DFT results

ordered Ba0.5Sr0.5ZrO3 in Amm2, +1.5% uniaxial strain along [010] | MACE-MPA-0 (machine-learned potential) | mean atomic volume: 15.2 Å^3/atom
ordered W0.75Mo0.25Se1.5Te0.5 in Pmm2, -2% uniaxial strain along [001] | HSE06@PBE | calculated band-gap energy: 1.17 eV
AlBP2 in P-3m1, at 2 GPa | PBE+D3(BJ) | change in cell volume: -7.262 %
spinel MnRh2O4 | r²SCAN | largest local magnetic moment (spin contribution): 4.430 μ_B
PbSi3C2Ge2 in Cm, +1% biaxial strain in the (001) plane | GFN1-xTB (tight binding) | calculated band-gap energy: 0.00 eV
Bi4PO4I in C2/m | HSE06+D3(BJ)-ATM | calculated smallest direct gap: 1.025 eV
AlBN2 in Pmc2_1, +2% uniaxial strain along [100] | r²SCAN | mean atomic volume: 8.2 Å^3/atom
ordered SnSSe0.5Te0.5 in P3m1 | PBE+D3(BJ) | density of states within about 0.2 eV of the Fermi energy: 0.238 states/eV per atom
InGaZnO4 in R3m | GGA-PBE | calculated band-gap energy: 1.43 eV; vs measured: InGaZnO4 (R-3m): band gap 3.5 eV (single crystal)
Nb3In in Pm-3n | GGA-PBEsol | lattice parameter a: 5.259 Å | crystallographic density Dx: 8.986 g/cm3 | nearest-neighbor distance averaged over all atoms: 2.707 Å; vs measured: a = 5.303 Å (A15)
ordered Ba0.5Sr0.5WO4 in I-4 | GGA-PBEsol | orientationally averaged effective hole mass (harmonic average): 2.604 m₀ | polycrystalline shear modulus in the Voigt-Reuss-Hill approximation: 28.12 GPa | Young's modulus (Voigt–Reuss–Hill average): 73.95 GPa | C11: 107.3 GPa | C12: 60.54 GPa
PdCuNiSn in F-43m | GGA-PBEsol | crystallographic density Dx: 10.18 g/cm3 | nearest-neighbor distance averaged over all atoms: 2.640 Å | lattice parameter a: 6.097 Å | mean bond length between the Pd site and its 8 nearest neighbours: 2.640 Å
K6Si2O7 in P2_1/c, at 4 GPa | GGA-PBE | mean atomic volume: 16.3 Å^3/atom; vs measured: K6Si2O7 (P21/c) at ambient pressure: volume 17.05 Å³/atom (diffraction)
GeSiCSn in Cm, -0.75% biaxial strain in the (001) plane | PET-MAD-S 1.6 (machine-learned potential) | mean atomic volume: 18.1 Å^3/atom
ordered Hf0.25Zr0.75Se2 in P-3m1, +0.8% biaxial strain in the (0001) plane | GFN1-xTB (tight binding) (remark: doubtful: it relaxed to a cell whose proportions differ from the given one's by over 8%) | strain-induced change in total energy: 0.969 meV per atom | mean in-plane normal stress in the tension-positive convention: 0.775 GPa
GeBiSb3Se7 in P3m1 | r²SCAN+rVV10 | orientationally averaged effective hole mass (harmonic average): 0.212 m₀
ordered Zr0.75Ti0.25O2 in I-42m, +2% biaxial strain in the (110) plane, other dimensions held | vdW-DF-C09 | calculated band-gap energy: 3.36 eV
cubic Laves phase HfV2 | rSCAN | calculated band-gap energy: 0.00 eV; vs measured: band gap 0 eV (C15 Laves (MgCu2 type), a metal, no gap)
In3Se2S, two-dimensional (2D) nanosheet | HSE06@PBE (remark: doubtful) | IP: 6.56 eV
SnS, two-dimensional (2D) nanosheet, +1.5% biaxial strain in its plane | r²SCAN (remark: doubtful: it relaxed to a cell whose proportions differ from the given one's by over 8%) | strain-induced change in total energy: 2.546 meV per atom | avg. in-plane σ2D (tension > 0): 0.582 N/m
ordered W0.5Mo0.5N in P3m1, +2% biaxial strain in the (10-10) plane | PET-MAD-S 1.6 (machine-learned potential) | mean atomic volume: 12.0 Å^3/atom
VCuO4 in Imma, +2% uniaxial strain along [001] | GGA-PBE | mean atomic volume: 12.1 Å^3/atom
Sn2GeSi in Pmm2 | PET-MAD-S 1.6 (machine-learned potential) | formation energy per atom: 0.12 eV per atom
greenockite (CdS), +1.2% biaxial strain in the (11-20) plane | LDA | CBM effective mass: 0.11 m₀; vs measured: unstrained CdS (P63mc): electron mass 0.2 m_e (0 K)
SnSe2, two-dimensional (2D) nanosheet, +1.5% biaxial strain in its plane | GGA-PBEsol | lowest optical phonon frequency at Γ (imaginary shown as negative): 108.6 cm-1
MoFeCuMg in P4mm | PET-OMat-S (machine-learned potential) | incompressibility: 121 GPa
ScInGa2O6 in R3 | LDA | calculated smallest direct gap: 2.896 eV
ordered Zn0.75Cd0.25Te in P-43m | LDA | mean atomic volume: 29.1 Å^3/atom
ScTaO4 in Cmmm | HSE | calculated band-gap energy: 4.12 eV
ordered HfGe0.5Si0.5O4 in Cmm2 | GGA-PBE | formation energy per atom: -2.70 eV per atom
In3AlO6 in R3, +1.2% biaxial strain in the (0001) plane | GGA-PBE | perpendicular strain ε⊥ along the (0001) normal: -1.000 %
Y2ScInN4 in R3m, +1% biaxial strain in the (11-20) plane | GGA-PBE | calculated smallest direct gap: 1.437 eV